Calculated properties

Calculations on ScAgO2 (#13) with r²SCAN yield an incompressibility of 133 GPa.
With r²SCAN, we obtain for Mo5SrO8 (#14) an incompressibility of 185 GPa.
Calculations on PtHgTe (#216) with r2SCAN+rVV10 yield an incompressibility of 104 GPa.
With r²SCAN, we obtain for Al4RhSrSi2 (#166) an incompressibility of 77 GPa.
With r2SCAN+rVV10, we obtain for half-Heusler PtScSb (#216) an incompressibility of 128 GPa.
Calculations on AlF3 (#227) with r²SCAN yield an incompressibility of 83 GPa. In the lab, AlF3 (R-3c) shows a bulk modulus of 53.06 GPa (powder, 295 K, diamond-anvil X-ray diffraction).
Calculations on Pd4SbAs3 (#187) with GGA-PBEsol yield an incompressibility of 137 GPa.
Calculations on SrSn2P2 (R-3m) with r2SCAN+rVV10 yield an incompressibility of 51 GPa.
With r2SCAN+rVV10, we obtain for Ti2Zr2LaBa3N8 (#8) an incompressibility of 125 GPa.
With r²SCAN, we obtain for ThNi2Se4 (#88) an incompressibility of 86 GPa.
With r²SCAN, we obtain for K3AgCO3 (P63/mmc) an incompressibility of 15 GPa.
Calculations on Mo2BaO7 (#205) with r²SCAN yield an incompressibility of 26 GPa.
With r²SCAN, we obtain for NbTaTi2Al2O12 (#8) an incompressibility of 212 GPa.
Calculations on SnPt2SiSe2 (#4) with r2SCAN+rVV10 yield an incompressibility of 132 GPa.
Calculations on KNa4Ca4As4O16F (#87) with r²SCAN yield an incompressibility of 72 GPa.
With r²SCAN, we obtain for Sn3Cu4Ge (#187) an incompressibility of 93 GPa.
With r²SCAN, we obtain for Be2TeO5 (#15) an incompressibility of 125 GPa.
With r2SCAN+U, we obtain for Ti2O3 (Ibca) an incompressibility of 198 GPa. Experiment gives Ti2O3 (R-3c) a bulk modulus of 208 GPa.
Calculations on Ta5CN4 (#187) with r²SCAN yield an incompressibility of 346 GPa.
With GGA-PBEsol, we obtain for AlNi2PrSi2 (#65) an incompressibility of 140 GPa.
Calculations on chalcopyrite-type LiPN2 with r²SCAN yield an incompressibility of 145 GPa.
Calculations on Zn3Ta3C (#227) with r²SCAN yield an incompressibility of 192 GPa.
With r2SCAN+rVV10, we obtain for MgAs2P2 (P41212) an incompressibility of 58 GPa.
With r²SCAN, we obtain for AlGaRu (#123) an incompressibility of 184 GPa.